Within PBEsol, CoHfMoZr in P4mm, no. 99 (constrained to the HfZrMoRh lattice) (remark: without LO-TO splitting) is found to have a highest-frequency Γ mode without LO–TO splitting of 195 1/cm.

B8 AlAs (-1.2% isotropic strain within the (0001) plane) was studied in r²SCAN (remark: without LO-TO splitting), where its highest-frequency Γ mode without LO–TO splitting equals 401 1/cm. As measured, unstrained AlAs (zinc blende, F-43m) has a highest zone-centre phonon of 363 cm⁻¹ (Raman).

Within PBEsol, HfInZr in P4/nmm, no. 129 (remark: without LO-TO splitting) is found to have a highest-frequency Γ mode without LO–TO splitting of 185 1/cm.

Within WC, CoGeN₂ in P6₃/mmc, no. 194 (remark: without LO-TO splitting) is found to have a highest-frequency Γ mode without LO–TO splitting of 695 1/cm.